| Compound | Symmetry | System | Functional | Remark | Minimum over k of Ec(k) − Ev(k) in r2SCAN-based G0W0 [eV] | Eg,dir − Eg (G0W0 on r2SCAN) [eV] | experimental value |
|---|---|---|---|---|---|---|---|
| CaSn₂O₃ | Pnma | start: r²SCAN | G0W0 from r2SCAN | - | 2.64 | 0.10 | - |
| chalcopyrite MgSiP2 | I-42d | start: r²SCAN | G0W0 from r2SCAN | - | 2.29 | 0.00 | band gap 2.03 eV (chalcopyrite) |
| ScAlCO | P63mc | start: r²SCAN | G0W0 from r2SCAN | - | 3.76 | 1.19 | - |
| cadmium germanium diphosphide chalcopyrite | - | start: r²SCAN | G0W0 from r2SCAN | - | 1.86 | 0.00 | band gap 1.72 eV (chalcopyrite, 300 K, direct, undoped) |
| KTlO₂ | P6₃/mmc | - | G0W0 from r2SCAN | - | 2.22 | 0.00 | - |
| Mg₆SiO₈ | Fm-3m | start: r²SCAN | G0W0 from r2SCAN | - | 8.47 | 0.02 | - |
| Dy₂CF₂ | P-3m1 | start: r²SCAN | G0W0 from r2SCAN | 4f levels left out | 2.31 | 0.12 | - |
| AlGeO₃ | P-31m | start: r²SCAN | G0W0 from r2SCAN | - | 6.24 | 0.00 | - |
| chalcopyrite ZnGeP2 | I-42d | start: r²SCAN | G0W0 from r2SCAN | - | 2.08 | 0.11 | smallest direct gap 2.34 eV (chalcopyrite, 298 K, at Gamma) |
| Ba₃ZnON₂ | P4/mmm | start: r²SCAN | G0W0 from r2SCAN | - | 1.55 | 0.06 | - |
| BeZnGe₂As₄ | I-4 | start: r²SCAN | G0W0 from r2SCAN | - | 1.70 | 0.24 | - |
| Li2TiTeO6 | Pnn2 | start: r²SCAN | G0W0 from r2SCAN | - | 4.99 | 0.00 | band gap 3.67 eV |
| RbAgNb₄P₂S₂₀ | P1 | start: r²SCAN | G0W0 from r2SCAN | - | 2.78 | 0.10 | - |